Q: What does HSE06 give for a neutral Hf-on-Zr antisite in HfZr2TiSi8 [Amm2] (36-atom cell)?
A: The density of states within about 0.4 eV of the Fermi level is 0.214 states/eV per atom.

Task: estimate the HSE06 result for a neutral Ir_In center in La3IrIn3Sn2 [P31m, No. 157] (27-site supercell).
Answer: density of states within about 0.4 eV of the Fermi level 0.321 states/eV per atom

Task: estimate the r²SCAN result for Ag3Cu [P4/nmm, No. 129].
Answer: density of states within about 0.4 eV of the Fermi level 0.275 states/eV per atom

Q: What does HSE06 give for a neutral Vac_Hf center (site 1 of 3) in Hf5ZrN5 [C2/m, No. 12] (44-site supercell)?
A: The density of states within about 0.4 eV of the Fermi level is 0.262 states/eV per atom.

Q: What does WC give for a neutral Vac_Bi center in TiPd6Bi [P4/mmm, No. 123] (32-site supercell)?
A: The density of states within about 0.4 eV of the Fermi level is 0.554 states/eV per atom.

Q: What does HSE06 give for a Si_Al center in Sc4AlN3 [P6_3/mmc, No. 194] (doped with 16.7% silicon)?
A: The density of states within about 0.4 eV of the Fermi level is 0.183 states/eV per atom.

Task: estimate the r²SCAN+rVV10 result for VTe2 [P-3m1].
Answer: density of states within about 0.4 eV of the Fermi level 0.734 states/eV per atom, spin polarisation near the Fermi level 70.69 % and largest spin moment on one atom 1.660 μB

Task: estimate the HSE06 result for Na substituting for Hf in HfTi3Nb2N6 [P4/mmm] (1 in 4).
Answer: density of states within about 0.4 eV of the Fermi level 0.308 states/eV per atom

Q: What does r²SCAN give for Pb substituting for Sb in Mn2Pd4SnSb [R-3m] (1 in 4)?
A: The density of states within about 0.4 eV of the Fermi level is 0.394 states/eV per atom, the spin polarisation near the Fermi level is -6.82 %, the net spin moment of the cell is 35.56 μB and the largest spin moment on one atom is 4.324 μB.

Q: What does r²SCAN give for a neutral Vac_Au center in RhNiAuIn [F-43m, No. 216] (32-site supercell)?
A: The density of states within about 0.4 eV of the Fermi level is 0.739 states/eV per atom.

Task: estimate the r²SCAN+SOC result for a neutral Vac_C center (next to 6 Hf) in Hf3TiC2N2 [P4/mmm, No. 123] (32-site supercell).
Answer: density of states within about 0.4 eV of the Fermi level 0.320 states/eV per atom

Task: estimate the r²SCAN result for a neutral Va_Si center (next to 8 Si, 2 Ti, 1 V and 1 Zr) in ZrTi2VSi8 [Amm2, No. 38] (36-site supercell).
Answer: density of states within about 0.4 eV of the Fermi level 0.312 states/eV per atom

Q: What does HSE12 give for a neutral Vac_Ag center (next to 9 Ag and 3 Cu) in Ag8Cu [P-31m, No. 162] (27-site supercell) (remark: doubtful)?
A: The density of states within about 0.4 eV of the Fermi level is 0.234 states/eV per atom.

Experimentally, CuFeSb (P4/nmm) has an ordered moment of 1.5 μB (for Fe, neutron powder diffraction).
Q: What does r²SCAN give for CuFeSb [R3m, No. 160]?
A: The density of states within about 0.4 eV of the Fermi level is 0.445 states/eV per atom, the spin polarisation near the Fermi level is -16.98 % and the largest spin moment on one atom is 3.063 μB.

Q: What does r²SCAN+rVV10 give for a neutral Vac_Pd center (site 2 of 2) in PtPd3Se8 [C2/m, No. 12] (36-site supercell)?
A: The density of states within about 0.4 eV of the Fermi level is 0.330 states/eV per atom.

Task: estimate the rev-vdW-DF2 result for VSn2TaSe8 [P2/m, No. 10].
Answer: density of states within about 0.4 eV of the Fermi level 0.545 states/eV per atom, spin polarisation near the Fermi level 15.86 % and largest spin moment on one atom 0.500 μB

Q: What does PBEsol give for Y6Ge2BiTe3 [C2/m, No. 12] (remark: doubtful: it relaxed to a cell whose proportions differ from the given one's by over 8%)?
A: The density of states within about 0.4 eV of the Fermi level is 0.246 states/eV per atom.

Q: What does HSE06 give for a neutral Vac_Zr center in ZrAuGe2 [P4/mmm, No. 123] (32-site supercell)?
A: The density of states within about 0.4 eV of the Fermi level is 0.412 states/eV per atom.

Q: What does PBEsol give for Au8Cu7Mo [Cmmm] (far pair)?
A: The density of states within about 0.4 eV of the Fermi level is 0.430 states/eV per atom.

Q: What does r²SCAN give for Pt3Se4Te2 [R3, No. 146]?
A: The density of states within about 0.4 eV of the Fermi level is 0.290 states/eV per atom.

Q: What does r²SCAN give for GdCuCd [P31m, No. 157]?
A: The density of states within about 0.4 eV of the Fermi level is 0.656 states/eV per atom, the spin polarisation near the Fermi level is 8.61 % and the largest spin moment on one atom is 7.291 μB.

Q: What does LDA give for a Zr_Hf center in 1T-hafnium ditelluride (on 1 of 9 sublattice sites)?
A: The density of states within about 0.4 eV of the Fermi level is 0.283 states/eV per atom.

Q: What does vdW-DF2 give for Ni3W [Pm-3m, No. 221]?
A: The density of states within about 0.4 eV of the Fermi level is 1.496 states/eV per atom, the spin polarisation near the Fermi level is 19.69 % and the largest spin moment on one atom is 0.641 μB.

Q: What does vdW-DF-C09 give for a Bi_Si center in WSi [P4/nmm, No. 129] (on 1 of 16 sublattice sites)?
A: The density of states within about 0.4 eV of the Fermi level is 0.300 states/eV per atom.